## marcasite-type NiSb2 (010), film 9.6 angstroms in thickness
SevenNet-l3i5 (machine-learned potential) results
surface formation energy: 0.6 J m⁻²

## Pd (Fm-3m), (111) surface, 11.4 Å film
GGA-PBEsol results
WF: 5.4 eV
measured: work function 5.68 eV (single crystal, (111) face, photoelectron threshold yield in ultrahigh vacuum)

## ordered In0.75Ga0.25Se (Pm, no. 6)
PET-OMat-S+D3(BJ) (machine-learned potential) results
compression modulus: 27 GPa

## BN (Fmm2), neutral B vacancy, 24-atom cell
LDA results
remark: doubtful: the moment doesn't fit the electron count, so bands are partly filled on this k-mesh
total spin moment per cell: 2.5 μB
highest spin moment of any atom: 0.310 μB

## Cd4S2SeTe (Pm)
GGA-PBEsol results
average volume per atom: 28 A^3/atom

## Fe2CoNi (110) (P4/mmm, no. 123), film 6.8 angstroms in thickness
GGA-PBE results
electronic density of states near the Fermi level (within about 0.2 eV): 1.117 states/eV per atom
spin polarization near the Fermi level: -47.94 %
highest spin moment of any atom: 2.840 μB

## ordered Mo0.25W0.75PBr, sheet
HSE results
calculated energy gap: 0.9 eV

## Pb2MgSeTe2 (I4mm), (110) surface, 9.4 Å film
GGA-PBEsol results
valence band maximum below the vacuum level: 4.6 eV

## ordered Sn0.5Si0.5 (P63mc, no. 186)
HSE results
calculated energy gap: 0.6 eV

## BiSb3Se2Te3S (Cm, no. 8)
PBE+D4 results
formation energy: -0.2 eV atom⁻¹

## AlBN2 (11-20) (P3m1, no. 156), film 4.3 angstroms in thickness
PBE0@PBE results
conduction band minimum below the vacuum level: 2.3 eV

## HfO2, (001) film, thickness of about 13 Å, with substitution of the outermost O by S
GGA-PBE results
valence band maximum below the vacuum level: 6.9 eV